{"formula": "WO3 (tungstia)", "sg": "Pcc2, no. 27", "xc": "HSEsol", "mean atomic volume [A^3/atom]": 15.1, "observed": "WO3 (P21/c): volume = 13.24 Å³/atom (diffraction)"}
{"formula": "CuZn2AlTe4", "sg": "I-4", "xc": "r2SCAN meta-GGA", "ion-clamped dielectric constant (r²SCAN)": 8.19}
{"formula": "Pt2TiO6", "sg": "C2/m", "case": "temperature: 300", "xc": "Boltzmann equation in r²SCAN+U", "isotropically averaged lattice contribution to the thermal conductivity at room temperature (DFT+U, r2SCAN functional) [W/(m·K)]": 31.5, "κ_lat along the lowest-conductivity axis (T = 300 K, BTE, r²SCAN+U) [W/(m·K)]": 12.57, "lattice thermal conductivity anisotropy κ_max/κ_min at room temperature (r2SCAN+U, BTE)": 4.70, "mean phonon Γ/ω at room temperature (r2SCAN+U BTE) [%]": 1.58, "wave-like tunneling fraction of the lattice thermal conductivity at room temperature from the Boltzmann transport equation with r2SCAN+U [%]": 1.01}
{"formula": "Be2GeSiN4", "sg": "Pmn21", "case": "temperature: 300", "xc": "Boltzmann equation in r²SCAN", "r2SCAN BTE lattice thermal conductivity at room temperature, averaged over x, y and z [W/(m·K)]": 80.70, "smallest principal value of the lattice thermal conductivity tensor at room temperature calculated with the r²SCAN functional [W/(m·K)]": 68.9, "κL,max/κL,min at room temperature (r2SCAN, BTE)": 1.32, "mean relative phonon linewidth at room temperature (BTE, r2SCAN) [%]": 0.20, "proportion of κL due to wave-like phonon tunnelling at room temperature (Boltzmann equation, r2SCAN) [%]": 0.25}
{"formula": "AuAgLi4Sb2(2 0 1) surface", "sg": "P-4m2, no. 115", "xc": "r2SCAN meta-GGA", "specific surface energy [J m⁻²]": 0.50}
{"formula": "GaPb2SbO6", "sg": "R3, no. 146", "xc": "r2SCAN meta-GGA", "mean atomic volume [A^3/atom]": 16.8}
{"formula": "domeykite (copper(I) arsenide)", "xc": "r²SCAN, at 300 K with vibrations", "equilibrium volume at room temperature (r2SCAN + phonons) [A^3/atom]": 13.95, "observed": "volume = 13.91 Å³/atom (diffraction)"}
{"formula": "GaZnLi2", "sg": "P-43m, no. 215", "xc": "r2SCAN meta-GGA", "enthalpy of formation [eV/atom]": -0.29}
{"formula": "BiGa2O4", "sg": "I41/amd", "xc": "r2SCAN meta-GGA", "computed band gap [eV]": 0.00}
{"formula": "Cs6Lu8O18", "sg": "P-1, no. 2", "xc": "r²SCAN0", "computed smallest valence-to-conduction band separation at the same k-point [eV]": 4.26, "volumetric mass density [g/cm3]": 7.10, "energy above the convex hull of competing phases [meV/atom]": 71}
{"formula": "V3GeC", "sg": "Cmcm, no. 63", "xc": "r2SCAN meta-GGA", "ρ(300 K) for 8 nm × 8 nm wire (r2SCAN, SOC-corrected where applicable) [micro-ohm cm]": 36.8, "Drude momentum relaxation time of electrons at room temperature in r2SCAN, with any spin-orbit coupling correction included [fs]": 9.9, "Ziman resistivity ρe-ph at T = 77 K (r²SCAN plus SOC correction, if any) [micro-ohm cm]": 5.20, "Drude plasma energy at the r2SCAN level, with any correction for the spin-orbit interaction [eV]": 3.10, "phonon-limited TCR at room temperature (r2SCAN, including any SOC correction) [% per K]": 0.408, "resistivity anisotropy ρ_max/ρ_min": 2.77}
{"formula": "GaSmS3", "sg": "Pnma, no. 62", "xc": "r2SCAN meta-GGA", "bulk modulus B [GPa]": 52}
{"formula": "Sn4Sb", "sg": "C2/m", "xc": "r2SCAN meta-GGA", "volumetric mass density [g/cm3]": 6.89, "energy above the convex hull of competing phases [meV/atom]": 114, "cohesive energy Ec [eV/atom]": 3.01, "Fermi-level density of states [per eV per atom]": 0.52}
{"formula": "Sn6GeO8", "sg": "F-43m, no. 216", "xc": "r2SCAN meta-GGA", "mean atomic volume [A^3/atom]": 19.5}
{"formula": "AgYOTe", "sg": "P4/nmm, no. 129", "xc": "r2SCAN meta-GGA", "mean atomic volume [A^3/atom]": 20.4}
{"formula": "Bi6PoO12", "sg": "R-3", "case": "temperature: 900, bands: hse06, carriers: electrons, doping: 19", "xc": "phonons at Γ and the response to a field (r²SCAN)", "static dielectric constant εs (AMSET input)": 27.4, "effective polar-mode energy Epo [meV]": 47}